| Formula | Symmetry | System | Functional | Remark | Result | observed |
|---|---|---|---|---|---|---|
| PbSiCSn | P3m1, no. 156 | - | DFT-PBE | - | volumetric mass density 6.721 g/cc; average distance from each atom to its closest neighbor 2.257 Å; a 3.486 Å; unit cell dimension c 8.591 Å; Pb-site bond length averaged over the 4 nearest neighbours 3.303 Å | - |
| SrCaTi2O6 | P4/mmm, no. 123 | - | PET-OMat-S (machine-learned potential) | - | mean atomic volume 12.0 Å³ per atom | - |
| MnS2 | Fd-3m | - | DFT-r2SCAN | doubtful: it includes the strain energy of another functional's geometry | relative total energy (Pnnm phase taken as zero) -199.9 meV atom⁻¹ | - |
| FeSbI | Pmn21, no. 31 | - | DFT-PBE | - | mean atomic volume 23.2 Å³ per atom | - |
| WReTe4 | P-6m2, no. 187 | - | rev-vdW-DF2 | - | formation energy 0.09 eV per atom | - |
| InGaAlSb3 | P3m1, no. 156 | - | PBE+D3 | - | formation energy -0.12 eV per atom | - |
| LuFeBC | P4mm, no. 99 | - | DFT-r2SCAN | - | magnetization M 0.46 Bohr magnetons per atom | - |
| Co4HfZrSi4 | C2/m, no. 12 | - | PET-OMat-S (machine-learned potential) | - | Hill-averaged shear modulus GH 98.71 GPa; Hill-averaged Young's modulus 250.3 GPa | - |
| HgZnSe2 | R3m, no. 160 | under biaxial strain of +2% in the (0001) plane, other dimensions fixed | PET-OMat-S (machine-learned potential) | - | energy difference ΔE with respect to the unstrained lattice 6.979 meV atom⁻¹; average in-plane stress (tensile positive) 1.965 GPa | - |
| Sr2HfTiO6 | P4/mmm, no. 123 | uniaxial [110] strain of +1.5% | DFT-PBE | - | mean atomic volume 13.3 Å³ per atom | - |
| NaNCO | R3m, no. 160 | uniaxial [0001] strain of +2.4% | PBE0 | - | calculated band-gap energy 6.59 eV | - |
| CuO2 | Cmcm | - | SevenNet-l3i5 (machine-learned potential) | doubtful: it includes the strain energy of another functional's geometry | formation energy -0.02 eV per atom | - |
| 3R-tungsten disulphide | - | - | rev-vdW-DF2 | - | mean atomic volume 18.0 Å³ per atom | volume = 17.74 Å³/atom (diffraction) |
| InLiO | P4/mmm, no. 123 | - | DFT-PBEsol | - | volumetric mass density 5.764 g/cc; average distance from each atom to its closest neighbor 2.150 Å; a 2.983 Å; unit cell dimension c 4.459 Å; Li-site bond length averaged over the 4 nearest neighbours 2.110 Å | - |
| Ge3Si3N8 | R3, no. 146 | - | PET-OMAD-S (machine-learned potential) | - | mean atomic volume 10.4 Å³ per atom | - |
| indium monoselenide | - | ultrathin sheet, strained +1.5% along both in-plane axes | PBE+D3(BJ)+SOC | - | CBM depth below vacuum 4.73 eV | - |
| monoclinic indium germanate | - | under 15 GPa pressure | TPSS | - | calculated min. direct gap 2.779 eV | In2Ge2O7 (C2/m) at ambient pressure: band gap = 4.43 eV |
| GaBO2S | Ima2 | - | GW (G₀W₀@PBEsol) | - | calculated min. direct gap 3.870 eV | - |
| ZrW2 | Fd-3m, no. 227 | ε_biax = +2.25% in the (001) plane | DFT-PBE | - | mean atomic volume 19.0 Å³ per atom | unstrained ZrW2 (Fd-3m): volume = 18.36 Å³/atom (diffraction) |
| face-centered cubic ruthenium metal | - | - | DFT (LDA) | - | density of states within about 0.2 eV of the Fermi energy 1.023 states/eV per atom; Fermi velocity averaged over the Fermi surface 7.146 10⁵ m/s; Hill-averaged shear modulus GH 216.9 GPa; Hill-averaged Young's modulus 542.4 GPa; second-order elastic constant C11 553.2 GPa; second-order elastic constant C12 266.1 GPa | Ru (P63/mmc): shear modulus = 176 GPa, Young's modulus = 414 GPa (annealed) |
| Mg2TlAlCl8 | Cmmm | at 1 GPa | PBE+D3 | - | calculated band-gap energy 1.76 eV | - |
| Au2CoIn | P3m1, no. 156 | same cell size and shape as Au2AgIn | DFT-PBE | - | calculated band-gap energy 0.00 eV | - |
| AlCu | P-1, no. 2 | uniaxial [001] strain of +1% | DFT-PBE | - | calculated band-gap energy 0.00 eV | unstrained AlCu (C2/m): band gap = 0 eV (metallic, no gap) |
| CsCl-type AlCo | - | - | PET-OMat-S (machine-learned potential) | - | mean atomic volume 11.6 Å³ per atom | - |
| K2TlIn | F-43m, no. 216 | uniaxial [110] strain of -0.8% | DFT-PBE | - | volumetric mass density 4.798 g/cc; average distance from each atom to its closest neighbor 3.530 Å; d_min(K–first shell) 3.540 Å; longest K bond length in the first coordination shell 3.556 Å; average Poisson strain 0.321 % | - |
| Al2B3N5 | Cm, no. 8 | under biaxial strain of -4.5% in the (001) plane, other dimensions fixed | DFT-PBE | - | average distance from each atom to its closest neighbor 1.527 Å; d_min(N–first shell) 1.445 Å; longest N bond length in the first coordination shell 1.475 Å | - |
| CdHg4ZnSe6 | Cm | on the lattice of CdHg4ZnS6 | DFT-PBEsol | - | calculated band-gap energy 0.40 eV | - |
| InGa5P6 | Cm, no. 8 | - | PBEsol+D3(BJ) | - | conduction-band effective mass 0.13 m_0 | - |
| gallium triiodide | - | ultrathin sheet, same cell size and shape as InI3 | DFT-PBEsol | - | CBM depth below vacuum 4.58 eV | - |
| sodium disilicate | P4/mmm, no. 123 | ε_biax = +1% in the (100) plane | HSEsol | - | calculated band-gap energy 3.09 eV | - |
| zinc metasilicate | Imm2, no. 44 | uniaxial [010] strain of -2% | DFT-PBE | - | mean atomic volume 8.9 Å³ per atom | unstrained ZnSiO3 (C2/c): volume = 11.05 Å³/atom (diffraction) |
| Ta2PtNiSi4 | Pm, no. 6 | - | DFT-PBE | - | density of states within about 0.2 eV of the Fermi energy 0.502 states/eV per atom | - |